Simulation summary

When SnCsI3 (Pnma) is measured, the ionisation energy is 5.63 eV (powder, He I UPS after Ar sputtering).
Q: What does HSE06 give for a (0 0 1) slab of β-SnCsI3 (top layer a half-occupied layer of SnI2, then CsI, from the bulk band edges)?
A: The ionization energy is 4.42 eV.

Task: estimate the HSE06 result for a (0 0 1) slab of VBa2O4 [#139] (top layer BaO, then VO2, from the bulk band edges).
Answer: ionization energy 2.87 eV

Task: estimate the r²SCAN result for the (010) surface of Sr2LaTa3O11 [Immm] (ending in half a plane of O over half a plane of O and Sr2LaTa3O3, from the bulk band edges).
Answer: ionization energy 7.39 eV

Task: estimate the r²SCAN result for the (110) surface of TiGeO4 [Cmmm] (ending in O over Ti, from the bulk band edges).
Answer: ionization energy 8.01 eV